Compound, Space group, System, Method, Remark, Result, experimental value
antifluorite dipotassium selenide (111), -, 4.3 Å thick film, PBE, -, ionization potential 3.3 eV, -
L12 MnNi₃ (111), -, 8.2 Å thick film, PBEsol, -, net magnetic moment 1.3 μB per atom, -
TaAsCl, R3m, "sheet, 3 layers", revPBE, -, density of states within about 0.2 eV of the Fermi level 0.497 states/eV per atom, -
La₂Mg₁₇, R3̄m, -, r2SCAN, -, lattice constant a 10.33 Å; lattice constant c 15.26 Å, -
silver thioaluminate (112̄0), P3m1, 12.2 Å thick film, PBE, -, electron affinity 4.4 eV, -
fcc gold (111), -, 9.5 Å thick film, r2SCAN, -, mean distance to the nearest neighbour 2.904 Å; distance between the film's outermost nuclei 7.133 Å; shortest distance between two atoms 2.890 Å, -
Ta₂WMoP₄, Cm, -, r2SCAN, -, lattice constant a 8.638 Å; lattice constant b 3.276 Å; lattice constant c 8.620 Å; β of the conventional cell 97.44 °, -
W₂S₃Se, Cm, "nanosheet, layer number N = 1", r2SCAN, -, calculated band gap 2.0 eV, -
germanium(II) sulfide (112̄0), R3m, 16.9 Å thick film, PBEsol, -, electron affinity 4.1 eV, GeS (Pnma): electron affinity = 4.11 eV (photoemission ionisation energy minus band gap)
Rb3TaO8, I-42m, "N substituting for O (site 1 of 2), 1 in 16", PBE, doubtful: it includes the strain energy of another functional's geometry, substitution energy 2.6 eV, -
Ni3RuSi8, Pm-3m, -, PBE, -, density of states within about 0.4 eV of the Fermi level 0.216 states/eV per atom, -
TaCrAlC, P3̄m1, -, MS2, doubtful: it includes the strain energy of another functional's geometry, formation energy -0.2 eV per atom, -
NbWSe4, P-6m2, -, PBE+D3(BJ), -, lattice constant a 3.348 Å; lattice constant c 12.65 Å, -
CrCl3, C2/m, "sheet, 2 layers", rSCAN, -, ionization potential 7.4 eV, -
PtCuAl4, I422, "(100) surface, 9.1 Å film", PBE, -, work function 4.2 eV, -
CdZnO₂, P3m1, "substitutional N impurity at the O site (next to 3 Cd and 1 Zn), with 25% nitrogen and -2.4% equibiaxial strain parallel to (0001) in the ordered crystal's frame", WC, "doubtful: the moment doesn't fit the electron count, so bands are partly filled on this k-mesh", net spin moment of the cell 0.802 μB; largest spin moment on one atom 0.269 μB, -